Formula; Symmetry; System; Method; Remark; Mean atomic volume [Å^3/atom]; measured
CoAgP₄; #14; -; SevenNet-l3i5 (machine-learned potential); -; 16; -
HfSnO₄; #26; -; DFT-PBEsol; -; 19; -
Hg₅SSe₂Te₂; #160; -; Stillinger-Weber (force field); -; 30; -
Ga₃AlAs₄; #8; +0.5% (001) biaxial strain; GFN1-xTB (tight binding); -; 24; -
Sc₃V₃Tl₂C₂; #115; -0.5% (110) biaxial strain; DFT-PBE; -; 16; -
CrNbS₄; #187; +2.4% (0001) biaxial strain; r2SCAN+rVV10; doubtful; 19; -
SnSiGe₂; #160; -1.6% [0001] uniaxial strain; revTPSS; -; 25; -
MoPt2-type WPt₂; -; -; DFT-PBEsol; -; 15; -
B5P3As2; R3m; -3% uniaxial strain along [0001]; PET-OMAD-S (machine-learned potential); -; 12; -
W₂MoSi₆; #21; -1% (001) biaxial strain; PET-OMat-S (machine-learned potential); -; 13; -
ZnIn₂SnO₆; #148; -; DFT-PBE; -; 13; -
CuGaS₂; #123; +2% [001] uniaxial strain; DFT-PBEsol; -; 15; unstrained CuGaS2 (I-42d): volume 18.75 Å³/atom (diffraction)